First-principles data

Sb2 Sn2 Te5 (space group #8)
functional: GGA-PBEsol
cell length a: 13.69 Å
unit-cell parameter b: 6.184 Å
cell parameter along the c axis: 9.690 Å

MgAg2In (space group Fm-3m), Au substituting for Ag, 1 in 16
functional: DFT-LDA
remark: doubtful
average DOS within approximately ±0.4 eV of the Fermi level: 0.244 states/eV per atom

Ba2MgAu (space group R3m), (11-20) surface, 4.7 Å film
functional: PET-OMat-S (machine-learned potential)
specific surface energy: 0.3 J m-2

Mo3 Nb1 (space group #123), point defect Ti_Nb, substitution level 1/8
functional: GGA-PBEsol
average DOS within approximately ±0.4 eV of the Fermi level: 0.561 states/eV per atom

ordered Mo2.5W0.5Si (space group #115)
functional: MS2
E_form: -0.2 eV per atom

Ce2 Si7 (space group #65), point defect Ga_Si (4-fold site), substitution level 1/28
functional: GGA-PBEsol
substitution energy: 0.2 eV

Au1 Ca2 Ga1 (space group #225), point defect Si_Ga, substitution level 1/8
functional: HSE
substitution energy: 0.1 eV

Al1 Ga4 N2 P3 (space group #160), (11-20)-oriented surface, 7.2 Å thick film
functional: SCAN+rVV10
calculated lowest direct bandgap: 1.393 eV

tau-MnAl, point defect Ta_Mn, substitution level 1/16
functional: PBEsol+DMFT
largest long-lived d-shell local moment in the paramagnetic state: 2.824 μB
highest instantaneous on-site magnetic moment of the d electrons: 3.139 μB

Ac1 Se4 Tl2 Y1 (space group #10), point defect Y_Tl^× (site 1 of 2), 32-site supercell, all Δμ = 0 relative to the elemental phases
functional: MACE-MPA-0 (machine-learned potential)
energy of formation: -1.3 eV

Ga3Al5As8 (space group Pm), neutral As-on-Ga antisite (site 2 of 3), 64-atom cell
functional: HISS+SOC
calculated largest energy gap near the Fermi level: 0.966 eV
calculated occupied-unoccupied gap: 0.966 eV

D4-ordered AgSbTe2
functional: r²SCAN
calculated energy band gap: 0.0 eV
experiment: AgSbTe2 (alloy, Fm-3m): band gap 0.38 eV (infrared diffuse reflectance edge)